First-principles data

## sudburyite (PdSb) (P63/mmc)
GGA-PBEsol results
ab-plane electron-phonon resistivity at 300 K: 13.87 μΩ·cm
c-axis resistivity due to electron-phonon scattering at 300 K: 15.91 μΩ·cm
electron mean free path at 300 K: 7.597 nm

## trigonal Ni2Ga3 (P-3m1), (0001) biaxial strain, ε = -1%
GGA-PBEsol results
ab-plane electron-phonon resistivity at 300 K: 5.934 μΩ·cm
c-axis resistivity due to electron-phonon scattering at 300 K: 8.613 μΩ·cm
dimensionless electron–phonon coupling λel-ph: 0.170
electron mean free path at 300 K: 20.43 nm

## trigonal In3N2As (P3m1)
GGA-PBEsol results
ab-plane electron-phonon resistivity at 300 K: 49.77 μΩ·cm
c-axis resistivity due to electron-phonon scattering at 300 K: 91.62 μΩ·cm
dimensionless electron–phonon coupling λel-ph: 0.365
electron mean free path at 300 K: 11.56 nm

## ZrTa2C3 (I4/mmm)
GGA-PBEsol results
ab-plane electron-phonon resistivity at 300 K: 20.88 μΩ·cm
c-axis resistivity due to electron-phonon scattering at 300 K: 16.14 μΩ·cm
dimensionless electron–phonon coupling λel-ph: 0.685
electron mean free path at 300 K: 5.023 nm

## hexagonal CoTe (P63/mmc)
r²SCAN results
ab-plane electron-phonon resistivity at 300 K: 20.84 μΩ·cm
c-axis resistivity due to electron-phonon scattering at 300 K: 20.11 μΩ·cm
dimensionless electron–phonon coupling λel-ph: 0.365
electron mean free path at 300 K: 6.256 nm

## rhombohedral TaVWC2 (R3m), same cell size and shape as HfVWC2
GGA-PBEsol results
ab-plane electron-phonon resistivity at 300 K: 55.59 μΩ·cm
c-axis resistivity due to electron-phonon scattering at 300 K: 36.62 μΩ·cm
dimensionless electron–phonon coupling λel-ph: 1.288
electron mean free path at 300 K: 1.916 nm

## face-centered cubic Ir, (001) biaxial strain, ε = -3%
GGA-PBEsol results
ab-plane electron-phonon resistivity at 300 K: 4.008 μΩ·cm
c-axis resistivity due to electron-phonon scattering at 300 K: 3.666 μΩ·cm
dimensionless electron–phonon coupling λel-ph: 0.387
electron mean free path at 300 K: 9.945 nm
experiment: unstrained Ir (Fm-3m): resistivity = 5.3 μΩ cm (298 K, near room temperature), electron–phonon coupling constant = 0.34 (by McMillan's formula, from Tc and Debye temperature with mu* = 0.13); unstrained Ir (ccp, Fm-3m): resistivity = 4.71 μΩ cm (273 K)

## Nb2CGa MAX phase (P63/mmc)
GGA-PBEsol results
ab-plane electron-phonon resistivity at 300 K: 16.87 μΩ·cm
c-axis resistivity due to electron-phonon scattering at 300 K: 42.05 μΩ·cm
dimensionless electron–phonon coupling λel-ph: 0.381
electron mean free path at 300 K: 6.761 nm

## epsilon-TiH2
GGA-PBEsol results
ab-plane electron-phonon resistivity at 300 K: 24.20 μΩ·cm
c-axis resistivity due to electron-phonon scattering at 300 K: 22.27 μΩ·cm
dimensionless electron–phonon coupling λel-ph: 0.249
electron mean free path at 300 K: 7.397 nm
experiment: TiH2 (Fm-3m): resistivity = 71 μΩ cm (polycrystal, 298 K, AC impedance at 10 Hz)

## bcc W, +2% equibiaxial strain in (111), other strain components zero
r²SCAN results
ab-plane electron-phonon resistivity at 300 K: 6.183 μΩ·cm
c-axis resistivity due to electron-phonon scattering at 300 K: 5.920 μΩ·cm
dimensionless electron–phonon coupling λel-ph: 0.271
electron mean free path at 300 K: 17.37 nm
experiment: unstrained W (Im-3m): electron–phonon coupling constant = 0.28 (bulk value); unstrained W (bcc, Im-3m): resistivity = 5.65 μΩ cm (300 K); unstrained W (body-centered cubic, Im-3m): resistivity = 5.5 μΩ cm

## IrO2 (P42/mnm), -1.2% biaxial strain in the (001) plane
GGA-PBEsol results
ab-plane electron-phonon resistivity at 300 K: 6.589 μΩ·cm
c-axis resistivity due to electron-phonon scattering at 300 K: 10.34 μΩ·cm
dimensionless electron–phonon coupling λel-ph: 0.153
electron mean free path at 300 K: 17.24 nm
experiment: unstrained IrO2 (rutile, P42/mnm): resistivity = 28 μΩ cm (single crystal, in the basal plane, 300 K, resistivity), resistivity = 49 μΩ cm (single crystal, along c, 300 K, resistivity)

## hexagonal TiWN2 (P-6m2)
r²SCAN results
remark: doubtful
ab-plane electron-phonon resistivity at 300 K: 24.89 μΩ·cm
c-axis resistivity due to electron-phonon scattering at 300 K: 52.95 μΩ·cm
dimensionless electron–phonon coupling λel-ph: 0.097
electron mean free path at 300 K: 20.99 nm

## AlB2-type YB2 (P6/mmm)
r²SCAN results
ab-plane electron-phonon resistivity at 300 K: 14.20 μΩ·cm
c-axis resistivity due to electron-phonon scattering at 300 K: 15.71 μΩ·cm
dimensionless electron–phonon coupling λel-ph: 0.415
electron mean free path at 300 K: 9.717 nm
experiment: resistivity = 39 μΩ cm (AlB2 type, single crystal, in the basal plane), resistivity = 39 μΩ cm (298 K)

## rock-salt HfC, +2% equibiaxial strain in (001), other strain components zero
r²SCAN results
ab-plane electron-phonon resistivity at 300 K: 16.66 μΩ·cm
c-axis resistivity due to electron-phonon scattering at 300 K: 14.95 μΩ·cm
dimensionless electron–phonon coupling λel-ph: 0.217
electron mean free path at 300 K: 20.18 nm
experiment: unstrained HfC (Fm-3m): resistivity = 37 μΩ cm (298 K); unstrained HfC (rock salt, Fm-3m): resistivity = 45 μΩ cm

## trigonal RuIrAgMo (P3m1), same cell size and shape as RuIrAgCu
GGA-PBEsol results
ab-plane electron-phonon resistivity at 300 K: 9.726 μΩ·cm
c-axis resistivity due to electron-phonon scattering at 300 K: 20.76 μΩ·cm
dimensionless electron–phonon coupling λel-ph: 0.424
electron mean free path at 300 K: 7.002 nm

## Sm-type Li
GGA-PBEsol results
ab-plane electron-phonon resistivity at 300 K: 10.33 μΩ·cm
c-axis resistivity due to electron-phonon scattering at 300 K: 10.05 μΩ·cm
dimensionless electron–phonon coupling λel-ph: 0.385
electron mean free path at 300 K: 10.09 nm
experiment: Li (Im-3m): resistivity = 8.55 μΩ cm (273 K, conductivity); Li (phase not stated): electron–phonon coupling constant = 0.25 (point-contact (transport-like) lambda, free-electron model, point-contact spectroscopy)